Calculated properties

Task: estimate the Boltzmann equation in PET-MAD, on a structure that the potential relaxed and DFT didn't result for monoclinic AuSbTe (C2/c) (temperature: 300).
Answer: direction-averaged lattice thermal conductivity at 300 K from the phonon BTE with a machine-learning interatomic potential 1.44 W/mK, maximum directional lattice thermal conductivity κ_lat at T = 300 K (BTE with MLIP force constants) 2.15 W/mK, smallest principal value of the MLIP-based BTE lattice thermal conductivity tensor at 300 K 0.62 W/mK, κ_L,max/κ_L,min at 300 K (MLIP, BTE) 3.45, κ_L,avg (300 K, isotopically pure, BTE, MLIP) 1.44 W/mK and mean relative phonon linewidth at 300 K (BTE, machine-learning potential) 1.63 %

Q: What does Boltzmann equation in PET-MAD, on a structure that the potential relaxed and DFT didn't give for orthorhombic PtGe3O8 (Cmmm) (temperature: 300)?
A: The direction-averaged lattice thermal conductivity at 300 K from the phonon BTE with a machine-learning interatomic potential is 32.96 W/mK, the maximum directional lattice thermal conductivity κ_lat at T = 300 K (BTE with MLIP force constants) is 44.67 W/mK, the smallest principal value of the MLIP-based BTE lattice thermal conductivity tensor at 300 K is 26.22 W/mK, the κ_L,max/κ_L,min at 300 K (MLIP, BTE) is 1.70, the κ_L,avg (300 K, isotopically pure, BTE, MLIP) is 34.01 W/mK and the mean relative phonon linewidth at 300 K (BTE, machine-learning potential) is 0.83 %.

Q: What does Boltzmann equation in PET-MAD, on a structure that the potential relaxed and DFT didn't give for orthorhombic PdBe2BaTe4 (Pmmm) (temperature: 300)?
A: The direction-averaged lattice thermal conductivity at 300 K from the phonon BTE with a machine-learning interatomic potential is 5.93 W/mK, the maximum directional lattice thermal conductivity κ_lat at T = 300 K (BTE with MLIP force constants) is 8.97 W/mK, the smallest principal value of the MLIP-based BTE lattice thermal conductivity tensor at 300 K is 2.78 W/mK, the κ_L,max/κ_L,min at 300 K (MLIP, BTE) is 3.22, the κ_L,avg (300 K, isotopically pure, BTE, MLIP) is 6.17 W/mK and the mean relative phonon linewidth at 300 K (BTE, machine-learning potential) is 0.98 %.

Q: What does Boltzmann equation in PET-MAD, on a structure that the potential relaxed and DFT didn't give for orthorhombic V4AgO10F (Fmm2) (temperature: 300)?
A: The direction-averaged lattice thermal conductivity at 300 K from the phonon BTE with a machine-learning interatomic potential is 1.34 W/mK, the maximum directional lattice thermal conductivity κ_lat at T = 300 K (BTE with MLIP force constants) is 2.04 W/mK, the smallest principal value of the MLIP-based BTE lattice thermal conductivity tensor at 300 K is 0.62 W/mK, the κ_L,max/κ_L,min at 300 K (MLIP, BTE) is 3.29, the κ_L,avg (300 K, isotopically pure, BTE, MLIP) is 1.34 W/mK and the mean relative phonon linewidth at 300 K (BTE, machine-learning potential) is 7.60 %.

Task: estimate the Boltzmann equation in PET-OMAD, on a structure that the potential relaxed and DFT didn't result for trigonal Hf11PtS24 (P-31m) (temperature: 300).
Answer: direction-averaged lattice thermal conductivity at 300 K from the phonon BTE with a machine-learning interatomic potential 2.32 W/mK, maximum directional lattice thermal conductivity κ_lat at T = 300 K (BTE with MLIP force constants) 2.99 W/mK, smallest principal value of the MLIP-based BTE lattice thermal conductivity tensor at 300 K 0.98 W/mK, κ_L,max/κ_L,min at 300 K (MLIP, BTE) 3.04, κ_L,avg (300 K, isotopically pure, BTE, MLIP) 2.33 W/mK and mean relative phonon linewidth at 300 K (BTE, machine-learning potential) 3.80 %

Task: estimate the Boltzmann equation in PET-MAD, on a structure that the potential relaxed and DFT didn't result for GeTe2 (I-42d) (temperature: 300).
Answer: direction-averaged lattice thermal conductivity at 300 K from the phonon BTE with a machine-learning interatomic potential 0.17 W/mK, maximum directional lattice thermal conductivity κ_lat at T = 300 K (BTE with MLIP force constants) 0.20 W/mK, smallest principal value of the MLIP-based BTE lattice thermal conductivity tensor at 300 K 0.16 W/mK, κ_L,max/κ_L,min at 300 K (MLIP, BTE) 1.26, κ_L,avg (300 K, isotopically pure, BTE, MLIP) 0.17 W/mK and mean relative phonon linewidth at 300 K (BTE, machine-learning potential) 4.04 %

Task: estimate the Boltzmann equation in PET-MAD, on a structure that the potential relaxed and DFT didn't result for orthorhombic AuZnRbTe2 (Pbcm) (temperature: 300).
Answer: direction-averaged lattice thermal conductivity at 300 K from the phonon BTE with a machine-learning interatomic potential 0.38 W/mK, maximum directional lattice thermal conductivity κ_lat at T = 300 K (BTE with MLIP force constants) 0.50 W/mK, smallest principal value of the MLIP-based BTE lattice thermal conductivity tensor at 300 K 0.21 W/mK, κ_L,max/κ_L,min at 300 K (MLIP, BTE) 2.43, κ_L,avg (300 K, isotopically pure, BTE, MLIP) 0.39 W/mK and mean relative phonon linewidth at 300 K (BTE, machine-learning potential) 6.79 %

Q: What does Boltzmann equation in PET-MAD, on a structure that the potential relaxed and DFT didn't give for BeNb2O4 (P63/mmc) (temperature: 300)?
A: The direction-averaged lattice thermal conductivity at 300 K from the phonon BTE with a machine-learning interatomic potential is 17.95 W/mK, the maximum directional lattice thermal conductivity κ_lat at T = 300 K (BTE with MLIP force constants) is 20.19 W/mK, the smallest principal value of the MLIP-based BTE lattice thermal conductivity tensor at 300 K is 13.47 W/mK, the κ_L,max/κ_L,min at 300 K (MLIP, BTE) is 1.50, the κ_L,avg (300 K, isotopically pure, BTE, MLIP) is 18.16 W/mK and the mean relative phonon linewidth at 300 K (BTE, machine-learning potential) is 1.77 %.

Task: estimate the Boltzmann equation in PET-MAD, on a structure that the potential relaxed and DFT didn't result for tetragonal PdCuO2 (P4_2/mmc) (temperature: 300).
Answer: direction-averaged lattice thermal conductivity at 300 K from the phonon BTE with a machine-learning interatomic potential 30.50 W/mK, maximum directional lattice thermal conductivity κ_lat at T = 300 K (BTE with MLIP force constants) 33.15 W/mK, smallest principal value of the MLIP-based BTE lattice thermal conductivity tensor at 300 K 29.18 W/mK, κ_L,max/κ_L,min at 300 K (MLIP, BTE) 1.14, κ_L,avg (300 K, isotopically pure, BTE, MLIP) 31.60 W/mK and mean relative phonon linewidth at 300 K (BTE, machine-learning potential) 1.06 %

Task: estimate the Boltzmann equation in PET-MAD, on a structure that the potential relaxed and DFT didn't result for cubic GaAs (F-43m) (temperature: 300).
Answer: direction-averaged lattice thermal conductivity at 300 K from the phonon BTE with a machine-learning interatomic potential 36.52 W/mK, maximum directional lattice thermal conductivity κ_lat at T = 300 K (BTE with MLIP force constants) 36.52 W/mK, smallest principal value of the MLIP-based BTE lattice thermal conductivity tensor at 300 K 36.52 W/mK, κ_L,max/κ_L,min at 300 K (MLIP, BTE) 1.00, κ_L,avg (300 K, isotopically pure, BTE, MLIP) 37.29 W/mK and mean relative phonon linewidth at 300 K (BTE, machine-learning potential) 0.52 %
When GaAs (F-43m) is measured, the thermal conductivity is 0.45 W/(cm K) (zincblende).

Task: estimate the Boltzmann equation in PET-MAD, on a structure that the potential relaxed and DFT didn't result for orthorhombic PtCaO3 (Cmcm) (temperature: 300).
Answer: direction-averaged lattice thermal conductivity at 300 K from the phonon BTE with a machine-learning interatomic potential 28.71 W/mK, κ_L,avg (300 K, isotopically pure, BTE, MLIP) 29.16 W/mK, mean relative phonon linewidth at 300 K (BTE, machine-learning potential) 0.70 %, relative coherence contribution to the lattice thermal conductivity at 300 K (BTE, machine-learned potential) 0.58 %, τ_4ph⁻¹/τ_tot⁻¹ for heat-carrying phonons at T = 300 K (machine-learned potential, Boltzmann equation) 4.8 % and cutoff MFP giving half of the total lattice thermal conductivity at 300 K by the BTE with a machine-learned force field 50.1 nm

Q: What does Boltzmann equation in PET-MAD, on a structure that the potential relaxed and DFT didn't give for trigonal Co2VTiCaSb3 (P3m1) (temperature: 300)?
A: The direction-averaged lattice thermal conductivity at 300 K from the phonon BTE with a machine-learning interatomic potential is 5.47 W/mK, the maximum directional lattice thermal conductivity κ_lat at T = 300 K (BTE with MLIP force constants) is 6.43 W/mK, the smallest principal value of the MLIP-based BTE lattice thermal conductivity tensor at 300 K is 3.57 W/mK, the κ_L,max/κ_L,min at 300 K (MLIP, BTE) is 1.80, the κ_L,avg (300 K, isotopically pure, BTE, MLIP) is 5.52 W/mK and the mean relative phonon linewidth at 300 K (BTE, machine-learning potential) is 0.95 %.

Task: estimate the Boltzmann equation in PET-MAD, on a structure that the potential relaxed and DFT didn't result for GeO2 (P2/m) (temperature: 300).
Answer: direction-averaged lattice thermal conductivity at 300 K from the phonon BTE with a machine-learning interatomic potential 26.71 W/mK, maximum directional lattice thermal conductivity κ_lat at T = 300 K (BTE with MLIP force constants) 43.78 W/mK, smallest principal value of the MLIP-based BTE lattice thermal conductivity tensor at 300 K 16.40 W/mK, κ_L,max/κ_L,min at 300 K (MLIP, BTE) 2.67, κ_L,avg (300 K, isotopically pure, BTE, MLIP) 28.09 W/mK and mean relative phonon linewidth at 300 K (BTE, machine-learning potential) 0.89 %
As measured, GeO2 (P42/mnm) has a thermal conductivity of 52.9 W/(m K) (film, 1100 nm, along c, 300 K, time-domain thermoreflectance).

Q: What does Boltzmann equation in PET-MAD, on a structure that the potential relaxed and DFT didn't give for cubic AuCu3O2 (I4_132) (temperature: 300)?
A: The direction-averaged lattice thermal conductivity at 300 K from the phonon BTE with a machine-learning interatomic potential is 1.71 W/mK, the maximum directional lattice thermal conductivity κ_lat at T = 300 K (BTE with MLIP force constants) is 1.71 W/mK, the smallest principal value of the MLIP-based BTE lattice thermal conductivity tensor at 300 K is 1.71 W/mK, the κ_L,max/κ_L,min at 300 K (MLIP, BTE) is 1.00, the κ_L,avg (300 K, isotopically pure, BTE, MLIP) is 1.73 W/mK and the mean relative phonon linewidth at 300 K (BTE, machine-learning potential) is 4.41 %.

Q: What does Boltzmann equation in PET-MAD, on a structure that the potential relaxed and DFT didn't give for tetragonal Sc2TeO6 (P4_2/mnm) (temperature: 300)?
A: The direction-averaged lattice thermal conductivity at 300 K from the phonon BTE with a machine-learning interatomic potential is 17.72 W/mK, the maximum directional lattice thermal conductivity κ_lat at T = 300 K (BTE with MLIP force constants) is 17.92 W/mK, the smallest principal value of the MLIP-based BTE lattice thermal conductivity tensor at 300 K is 17.31 W/mK, the κ_L,max/κ_L,min at 300 K (MLIP, BTE) is 1.04, the κ_L,avg (300 K, isotopically pure, BTE, MLIP) is 17.94 W/mK and the mean relative phonon linewidth at 300 K (BTE, machine-learning potential) is 1.19 %.

Task: estimate the Boltzmann equation in PET-MAD, on a structure that the potential relaxed and DFT didn't result for tetragonal AlInCdSiSb4 (I-4) (temperature: 300).
Answer: direction-averaged lattice thermal conductivity at 300 K from the phonon BTE with a machine-learning interatomic potential 9.49 W/mK, maximum directional lattice thermal conductivity κ_lat at T = 300 K (BTE with MLIP force constants) 10.06 W/mK, smallest principal value of the MLIP-based BTE lattice thermal conductivity tensor at 300 K 8.35 W/mK, κ_L,max/κ_L,min at 300 K (MLIP, BTE) 1.20, κ_L,avg (300 K, isotopically pure, BTE, MLIP) 9.60 W/mK and mean relative phonon linewidth at 300 K (BTE, machine-learning potential) 0.68 %

Task: estimate the Boltzmann equation in PET-OMat, on a structure that the potential relaxed and DFT didn't result for monoclinic NiGeO3 (C2/c) (temperature: 300).
Answer: direction-averaged lattice thermal conductivity at 300 K from the phonon BTE with a machine-learning interatomic potential 10.29 W/mK, maximum directional lattice thermal conductivity κ_lat at T = 300 K (BTE with MLIP force constants) 14.28 W/mK, smallest principal value of the MLIP-based BTE lattice thermal conductivity tensor at 300 K 8.17 W/mK, κ_L,max/κ_L,min at 300 K (MLIP, BTE) 1.75, κ_L,avg (300 K, isotopically pure, BTE, MLIP) 10.47 W/mK and mean relative phonon linewidth at 300 K (BTE, machine-learning potential) 1.41 %

Task: estimate the Boltzmann equation in PET-OMat, on a structure that the potential relaxed and DFT didn't result for monoclinic WDy6O12 (P2_1/c) (temperature: 300).
Answer: direction-averaged lattice thermal conductivity at 300 K from the phonon BTE with a machine-learning interatomic potential 1.21 W/mK, maximum directional lattice thermal conductivity κ_lat at T = 300 K (BTE with MLIP force constants) 1.35 W/mK, smallest principal value of the MLIP-based BTE lattice thermal conductivity tensor at 300 K 1.10 W/mK, κ_L,max/κ_L,min at 300 K (MLIP, BTE) 1.22, κ_L,avg (300 K, isotopically pure, BTE, MLIP) 1.21 W/mK and mean relative phonon linewidth at 300 K (BTE, machine-learning potential) 3.68 %

Task: estimate the Boltzmann equation in PET-MAD, on a structure that the potential relaxed and DFT didn't result for monoclinic Be3ZnBr8 (Cc) (temperature: 300).
Answer: direction-averaged lattice thermal conductivity at 300 K from the phonon BTE with a machine-learning interatomic potential 0.38 W/mK, maximum directional lattice thermal conductivity κ_lat at T = 300 K (BTE with MLIP force constants) 0.43 W/mK, smallest principal value of the MLIP-based BTE lattice thermal conductivity tensor at 300 K 0.34 W/mK, κ_L,max/κ_L,min at 300 K (MLIP, BTE) 1.27, κ_L,avg (300 K, isotopically pure, BTE, MLIP) 0.38 W/mK and mean relative phonon linewidth at 300 K (BTE, machine-learning potential) 2.90 %

Q: What does Boltzmann equation in PET-MAD, on a structure that the potential relaxed and DFT didn't give for Ru2Be2GeSi (P4mm) (temperature: 300)?
A: The direction-averaged lattice thermal conductivity at 300 K from the phonon BTE with a machine-learning interatomic potential is 14.09 W/mK, the maximum directional lattice thermal conductivity κ_lat at T = 300 K (BTE with MLIP force constants) is 14.35 W/mK, the smallest principal value of the MLIP-based BTE lattice thermal conductivity tensor at 300 K is 13.56 W/mK, the κ_L,max/κ_L,min at 300 K (MLIP, BTE) is 1.06, the κ_L,avg (300 K, isotopically pure, BTE, MLIP) is 15.34 W/mK and the mean relative phonon linewidth at 300 K (BTE, machine-learning potential) is 0.81 %.

Q: What does Boltzmann equation in PET-MAD, on a structure that the potential relaxed and DFT didn't give for tetragonal Sn3As4 (I-42m) (temperature: 300)?
A: The direction-averaged lattice thermal conductivity at 300 K from the phonon BTE with a machine-learning interatomic potential is 8.55 W/mK, the maximum directional lattice thermal conductivity κ_lat at T = 300 K (BTE with MLIP force constants) is 9.64 W/mK, the smallest principal value of the MLIP-based BTE lattice thermal conductivity tensor at 300 K is 8.01 W/mK, the κ_L,max/κ_L,min at 300 K (MLIP, BTE) is 1.20, the κ_L,avg (300 K, isotopically pure, BTE, MLIP) is 8.83 W/mK and the mean relative phonon linewidth at 300 K (BTE, machine-learning potential) is 0.50 %.

Task: estimate the Boltzmann equation in PET-MAD, on a structure that the potential relaxed and DFT didn't result for tetragonal Be2SiO4 (I-42d) (temperature: 300).
Answer: direction-averaged lattice thermal conductivity at 300 K from the phonon BTE with a machine-learning interatomic potential 88.91 W/mK, maximum directional lattice thermal conductivity κ_lat at T = 300 K (BTE with MLIP force constants) 89.83 W/mK, smallest principal value of the MLIP-based BTE lattice thermal conductivity tensor at 300 K 87.06 W/mK, κ_L,max/κ_L,min at 300 K (MLIP, BTE) 1.03, κ_L,avg (300 K, isotopically pure, BTE, MLIP) 90.12 W/mK and mean relative phonon linewidth at 300 K (BTE, machine-learning potential) 0.29 %

Q: What does Boltzmann equation in PET-MAD, on a structure that the potential relaxed and DFT didn't give for triclinic Al4AgKCs2O8 (P-1) (temperature: 300)?
A: The direction-averaged lattice thermal conductivity at 300 K from the phonon BTE with a machine-learning interatomic potential is 1.21 W/mK, the maximum directional lattice thermal conductivity κ_lat at T = 300 K (BTE with MLIP force constants) is 1.67 W/mK, the smallest principal value of the MLIP-based BTE lattice thermal conductivity tensor at 300 K is 0.42 W/mK, the κ_L,max/κ_L,min at 300 K (MLIP, BTE) is 3.99, the κ_L,avg (300 K, isotopically pure, BTE, MLIP) is 1.21 W/mK and the mean relative phonon linewidth at 300 K (BTE, machine-learning potential) is 3.29 %.

Task: estimate the Boltzmann equation in PET-OMat, on a structure that the potential relaxed and DFT didn't result for rhombohedral VMgO2 (R-3m) (temperature: 300).
Answer: direction-averaged lattice thermal conductivity at 300 K from the phonon BTE with a machine-learning interatomic potential 23.19 W/mK, maximum directional lattice thermal conductivity κ_lat at T = 300 K (BTE with MLIP force constants) 25.12 W/mK, smallest principal value of the MLIP-based BTE lattice thermal conductivity tensor at 300 K 19.33 W/mK, κ_L,max/κ_L,min at 300 K (MLIP, BTE) 1.30, κ_L,avg (300 K, isotopically pure, BTE, MLIP) 24.28 W/mK and mean relative phonon linewidth at 300 K (BTE, machine-learning potential) 0.85 %

Q: What does Boltzmann equation in PET-MAD, on a structure that the potential relaxed and DFT didn't give for triclinic PtLiAsO5 (P-1) (temperature: 300)?
A: The direction-averaged lattice thermal conductivity at 300 K from the phonon BTE with a machine-learning interatomic potential is 24.67 W/mK, the maximum directional lattice thermal conductivity κ_lat at T = 300 K (BTE with MLIP force constants) is 44.38 W/mK, the smallest principal value of the MLIP-based BTE lattice thermal conductivity tensor at 300 K is 3.55 W/mK, the κ_L,max/κ_L,min at 300 K (MLIP, BTE) is 12.50, the κ_L,avg (300 K, isotopically pure, BTE, MLIP) is 24.81 W/mK and the mean relative phonon linewidth at 300 K (BTE, machine-learning potential) is 1.09 %.

Q: What does Boltzmann equation in PET-MAD, on a structure that the potential relaxed and DFT didn't give for trigonal SrGe8 (P-3m1) (temperature: 300) (remark: without scattering by electrons; metallic, and in good metals electrons carry most of the heat; the lattice part leaves out scattering by electrons, so may be too high)?
A: The direction-averaged lattice thermal conductivity at 300 K from the phonon BTE with a machine-learning interatomic potential is 10.63 W/mK, the maximum directional lattice thermal conductivity κ_lat at T = 300 K (BTE with MLIP force constants) is 12.25 W/mK, the smallest principal value of the MLIP-based BTE lattice thermal conductivity tensor at 300 K is 7.38 W/mK, the κ_L,max/κ_L,min at 300 K (MLIP, BTE) is 1.66, the κ_L,avg (300 K, isotopically pure, BTE, MLIP) is 11.19 W/mK and the a-axis lattice thermal conductivity at 300 K (BTE, machine-learned potential) is 12.25 W/mK.

Q: What does Boltzmann equation in PET-MAD, on a structure that the potential relaxed and DFT didn't give for orthorhombic PtPdNa4O4 (Pmmm) (temperature: 300)?
A: The direction-averaged lattice thermal conductivity at 300 K from the phonon BTE with a machine-learning interatomic potential is 15.53 W/mK, the maximum directional lattice thermal conductivity κ_lat at T = 300 K (BTE with MLIP force constants) is 34.41 W/mK, the smallest principal value of the MLIP-based BTE lattice thermal conductivity tensor at 300 K is 3.82 W/mK, the κ_L,max/κ_L,min at 300 K (MLIP, BTE) is 9.00, the κ_L,avg (300 K, isotopically pure, BTE, MLIP) is 15.73 W/mK and the mean relative phonon linewidth at 300 K (BTE, machine-learning potential) is 1.49 %.

Q: What does Boltzmann equation in PET-MAD, on a structure that the potential relaxed and DFT didn't give for rhombohedral HfScBiSrO6 (R3) (temperature: 300)?
A: The direction-averaged lattice thermal conductivity at 300 K from the phonon BTE with a machine-learning interatomic potential is 1.89 W/mK, the maximum directional lattice thermal conductivity κ_lat at T = 300 K (BTE with MLIP force constants) is 2.00 W/mK, the smallest principal value of the MLIP-based BTE lattice thermal conductivity tensor at 300 K is 1.66 W/mK, the κ_L,max/κ_L,min at 300 K (MLIP, BTE) is 1.21, the κ_L,avg (300 K, isotopically pure, BTE, MLIP) is 1.89 W/mK and the mean relative phonon linewidth at 300 K (BTE, machine-learning potential) is 6.77 %.

Q: What does Boltzmann equation in PET-MAD, on a structure that the potential relaxed and DFT didn't give for orthorhombic TiNI (Pmmn) (temperature: 300)?
A: The direction-averaged lattice thermal conductivity at 300 K from the phonon BTE with a machine-learning interatomic potential is 10.36 W/mK, the maximum directional lattice thermal conductivity κ_lat at T = 300 K (BTE with MLIP force constants) is 15.14 W/mK, the smallest principal value of the MLIP-based BTE lattice thermal conductivity tensor at 300 K is 1.30 W/mK, the κ_L,max/κ_L,min at 300 K (MLIP, BTE) is 11.62, the κ_L,avg (300 K, isotopically pure, BTE, MLIP) is 10.39 W/mK and the mean relative phonon linewidth at 300 K (BTE, machine-learning potential) is 1.90 %.

Task: estimate the Boltzmann equation in PET-MAD, on a structure that the potential relaxed and DFT didn't result for Lu2GeS5 (C2/m) (temperature: 300).
Answer: direction-averaged lattice thermal conductivity at 300 K from the phonon BTE with a machine-learning interatomic potential 4.55 W/mK, maximum directional lattice thermal conductivity κ_lat at T = 300 K (BTE with MLIP force constants) 5.67 W/mK, smallest principal value of the MLIP-based BTE lattice thermal conductivity tensor at 300 K 3.22 W/mK, κ_L,max/κ_L,min at 300 K (MLIP, BTE) 1.76, κ_L,avg (300 K, isotopically pure, BTE, MLIP) 4.58 W/mK and mean relative phonon linewidth at 300 K (BTE, machine-learning potential) 1.42 %

Q: What does Boltzmann equation in PET-MAD, on a structure that the potential relaxed and DFT didn't give for rhombohedral HfPbB2O6 (R-3) (temperature: 300)?
A: The direction-averaged lattice thermal conductivity at 300 K from the phonon BTE with a machine-learning interatomic potential is 2.42 W/mK, the maximum directional lattice thermal conductivity κ_lat at T = 300 K (BTE with MLIP force constants) is 2.58 W/mK, the smallest principal value of the MLIP-based BTE lattice thermal conductivity tensor at 300 K is 2.08 W/mK, the κ_L,max/κ_L,min at 300 K (MLIP, BTE) is 1.24, the κ_L,avg (300 K, isotopically pure, BTE, MLIP) is 2.44 W/mK and the mean relative phonon linewidth at 300 K (BTE, machine-learning potential) is 3.03 %.

Task: estimate the Boltzmann equation in PET-MAD, on a structure that the potential relaxed and DFT didn't result for cubic RhBiSe (P2_13) (temperature: 300).
Answer: direction-averaged lattice thermal conductivity at 300 K from the phonon BTE with a machine-learning interatomic potential 10.12 W/mK, maximum directional lattice thermal conductivity κ_lat at T = 300 K (BTE with MLIP force constants) 10.12 W/mK, smallest principal value of the MLIP-based BTE lattice thermal conductivity tensor at 300 K 10.12 W/mK, κ_L,max/κ_L,min at 300 K (MLIP, BTE) 1.00, κ_L,avg (300 K, isotopically pure, BTE, MLIP) 10.26 W/mK and mean relative phonon linewidth at 300 K (BTE, machine-learning potential) 0.38 %